Calculations on rhombohedral Sr2MnBr6 (space group R-3, rhombohedral) with LDA yield a net magnetization of 0.56 μB/atom.

With r²SCAN+D3(BJ), we obtain for trigonal Ga7AlTe2Se6 (space group P3m1, trigonal) a cell parameter a of 3.836 Å, a unit-cell edge length c of 32.55 Å, a density of 4.980 g cm⁻³, an average nearest-neighbor distance of 2.474 Å, a smallest first-neighbour distance of tellurium of 2.600 Å and a longest Te–neighbour distance in the first coordination sphere of 2.602 Å.

With optB88-vdW, we obtain for cubic NbOs3 (space group Pm-3m, cubic) a density of electronic states g(E) within roughly 0.2 eV on either side of the Fermi level of 1.077 states/eV per atom, a mean magnitude of the group velocity on the Fermi surface of 4.851 10⁵ m/s, a polycrystalline shear modulus in the Voigt-Reuss-Hill approximation of 168.1 GPa, a Young's modulus (Voigt–Reuss–Hill average) of 431.1 GPa, a c12 of 246.4 GPa and a c44 of 204.0 GPa.

Calculations on tetragonal SiSn (space group I-4, tetragonal) (+1.6% biaxial strain in the (001) plane) with GFN1-xTB (tight binding) yield a volume of 27.1 Å³/atom.

With r2SCAN, we obtain for CsCl-type RhFe a density of electronic states g(E) within roughly 0.2 eV on either side of the Fermi level of 0.853 states/eV per atom, a mean magnitude of the group velocity on the Fermi surface of 3.237 10⁵ m/s, a spin polarization ratio near the Fermi energy of -82.30 %, a polycrystalline shear modulus in the Voigt-Reuss-Hill approximation of 85.53 GPa, a Young's modulus (Voigt–Reuss–Hill average) of 226.6 GPa and a c12 of 173.2 GPa. Measurements on it find a Young's modulus of 170 GPa (measured Young's modulus).

Calculations on monoclinic AuGe4BiSb4 (space group P2, monoclinic) (at 3 GPa) with optPBE-vdW yield a density of electronic states g(E) within roughly 0.2 eV on either side of the Fermi level of 0.496 states/eV per atom.

Calculations on Ti2ZrSe2Te4 (space group P3m1) (+0.8% biaxial strain in the (0001) plane) with r²SCAN+rVV10 yield a cell parameter a of 3.753 Å, a unit-cell edge length c of 20.70 Å, a density of 5.624 g cm⁻³, an average nearest-neighbor distance of 2.773 Å, a smallest first-neighbour distance of titanium of 2.649 Å and a longest Ti–neighbour distance in the first coordination sphere of 2.794 Å.

Calculations on tetragonal MnCu5Sb (space group P4/mmm, tetragonal) with SevenNet-l3i5 (machine-learned potential) yield a polycrystalline shear modulus in the Voigt-Reuss-Hill approximation of 26.55 GPa, a Young's modulus (Voigt–Reuss–Hill average) of 72.08 GPa, a c11 of 93.23 GPa, a c12 of 77.68 GPa, a c13 of 69.06 GPa and a c33 of 151.8 GPa.